Simulation summary

tetragonal NbZr2ScO8 in I-4 was studied in r2SCAN meta-GGA, where its electron effective mass m* equals 1.75 m0.
tetragonal GaNiPd2 in P4/mmm was studied in r2SCAN meta-GGA (remark: without LO-TO splitting), where its highest Γ-point phonon frequency equals 232 1/cm.
Within PET-OMAD-S (machine-learned potential), wurtzite magnesium selenide is found to have a bulk modulus B of 49 GPa. As measured, MgSe (Fm-3m) has a bulk modulus of 62.8 GPa (powder, energy-dispersive X-ray diffraction under pressure).
Within r2SCAN+SOC, BaCaF2 in C2/m is found to have an atomic volume of 26.3 Å³ per atom.
Within HSE06 hybrid DFT, Ti5NbRh2 in P-4m2 is found to have a DOS within ~0.2 eV of EF of 0.900 states/eV per atom.
Hf4SbAs3Bi4 in I4mm was studied in DFT (PBEsol) (remark: doubtful: the cell and its end members may not have kept one structure), where its energy of mixing ΔE_mix (reference states: HfAsBi and HfSbBi, both in space group P4/nmm) equals 20.75 meV per atom.
Within r2SCAN meta-GGA, trigonal Zr3CN2 in P-3m1 is found to have an E_form of -1.69 eV/atom.
Within PET-OMAD-S (machine-learned potential), triclinic Ga3AlS6 in P1 is found to have an atomic volume of 21.3 Å³ per atom.
tetragonal SnAg2MgTe4 in I-4 (under uniaxial strain of -1.2% in the [100] direction) was studied in MACE-MPA-0 (machine-learned potential), where its lowest zone-center optical phonon frequency (negative if imaginary) equals 30.96 1/cm.
rhombohedral NaRb4H5 in R-3m was studied in PET-MAD-S 1.6+D3(BJ) (machine-learned potential), where its E_form equals -0.24 eV/atom.
orthorhombic aluminum phosphide in Cmc21 was studied in HSE06 hybrid DFT, where its computed energy gap equals 2.66 eV. Measurements on AlP (F-43m) find a band gap of 2.45 eV (300 K, indirect absorption edge).
Within DFT (PBEsol), tetragonal NiCuCa2Ge2 in P-4m2 (remark: without LO-TO splitting) is found to have a highest Γ-point phonon frequency of 229 1/cm.
monoclinic Sn4AsBr5 in C2/m was studied in DFT (PBEsol), where its E_form equals -0.66 eV/atom.
Within r2SCAN meta-GGA, monoclinic Mg4STe3 in Cm (biaxial ε∥ = +2%, (001) plane) is found to have an a-axis length of 14.98 angstrom, a unit cell dimension b of 4.515 angstrom, a c-axis lattice parameter of 7.527 angstrom, a theoretical density of 3.416 g/cm3, an avg. NN distance rNN of 2.642 angstrom and a minimum first-shell coordination distance d_min of S of 2.486 angstrom.
Al2GeSe in I-42d (+1% biaxial strain in the (001) plane) was studied in DD-RSH-CAM, where its computed energy gap equals 1.93 eV.
Within HSE06 hybrid DFT, orthorhombic Mo3WNb2 in Cmm2 is found to have a DOS within ~0.2 eV of EF of 0.455 states/eV per atom.